Computed values

PBEsol+D3(BJ) run on CSe2 (Cmce), at 3 GPa finished: average volume per atom = 21 Å^3/atom
N12 run on ScZr4Tl (Cmmm) finished: average volume per atom = 22 Å^3/atom
PET-OMAD-S (machine-learned potential) run on Ga4AlP5 (I-4) finished: average volume per atom = 20 Å^3/atom
DFT (r2SCAN) run on Hf2NbC2N (I4mm) finished: average volume per atom = 12 Å^3/atom
PET-OMat-S (machine-learned potential) run on SrPdGa3 (I4mm) finished: average volume per atom = 21 Å^3/atom
PET-MAD-S 1.6 (machine-learned potential) run on barium titanium oxide (P2_1/m) finished: average volume per atom = 18 Å^3/atom; vs experimental value: BaTiO3 (R3m): volume 12.83 Å³/atom (diffraction)
MS-PBEl run on YAgGa (P6_3/mmc) finished: average volume per atom = 21 Å^3/atom
DFT (PBEsol) run on TaWRe2P4 (Fmm2) finished: average volume per atom = 14 Å^3/atom
DFT (r2SCAN) run on Ag2B2TeS2Se (C2), +2.4% biaxial strain in the (001) plane finished: average volume per atom = 19 Å^3/atom
hybrid DFT (HSE06) run on BaAgIn6 (P4/mmm) finished: average volume per atom = 28 Å^3/atom
TM run on Mg5Se2Te3 (I-4m2), +1.6% uniaxial strain along [001] finished: average volume per atom = 30 Å^3/atom
DFT (r2SCAN) run on Ir3PtSi4 (P4/mmm) finished: average volume per atom = 13 Å^3/atom
DFT (LDA) run on TiZrTaSe6 (P3m1) finished: average volume per atom = 21 Å^3/atom
DFT (r2SCAN) run on NiGeO3 (R-3) finished: average volume per atom = 10 Å^3/atom
DFT (r2SCAN) run on Sr2Ni3P4 (P-4m2) finished: average volume per atom = 17 Å^3/atom
DFT (r2SCAN) run on TaNbAsP (Pc), +0.5% biaxial strain in the (010) plane finished: average volume per atom = 17 Å^3/atom
DFT (PBEsol) run on BeCdSeTe (Pmm2), +1.5% uniaxial strain along [001] finished: average volume per atom = 25 Å^3/atom
hybrid DFT (HSE06) run on MnReIr10 (C2/m) finished: average volume per atom = 14 Å^3/atom
DFT (PBEsol) run on Pb2Sn2HgSe5 (Cm) finished: average volume per atom = 27 Å^3/atom
DFT (r2SCAN) run on GaAl3P3Sb (Cm) finished: average volume per atom = 23 Å^3/atom
PET-OMat-S (machine-learned potential) run on InAl4Sb5 (R3m) finished: average volume per atom = 31 Å^3/atom
PET-MAD-S 1.6 (machine-learned potential) run on Na2AgAuF8 (Fmmm) finished: average volume per atom = 13 Å^3/atom
PET-OMat-S (machine-learned potential) run on Y6ZnHg3In2 (I4mm) finished: average volume per atom = 26 Å^3/atom
r2SCAN+D3(BJ) run on Ti2S2SeTe (P3m1) finished: average volume per atom = 22 Å^3/atom
DFT (PBEsol) run on Mn2CoGa (F-43m), +3.6% biaxial strain in the (001) plane (remark: doubtful) finished: average volume per atom = 12 Å^3/atom
r2SCAN+rVV10 run on TiHfGe (P4/nmm) finished: average volume per atom = 18 Å^3/atom
DFT (PBEsol) run on Ga2AlNP2 (P3m1), +3% biaxial strain in the (0001) plane finished: average volume per atom = 18 Å^3/atom
DFT (PBEsol) run on Sr4SbAs (Cmcm) finished: average volume per atom = 34 Å^3/atom
MACE-MPA-0+D3(BJ) (machine-learned potential) run on LaPbSbO6 (P312), at 20 GPa finished: average volume per atom = 13 Å^3/atom
DFT (PBEsol) run on CaGeP2 (I-42d) finished: average volume per atom = 22 Å^3/atom
hybrid DFT (HSE06) run on CaMg6Y (P4/mmm) finished: average volume per atom = 26 Å^3/atom
PET-OMat-S (machine-learned potential) run on Rb4Li2BiSb (Amm2), -3% uniaxial strain along [001] finished: average volume per atom = 41 Å^3/atom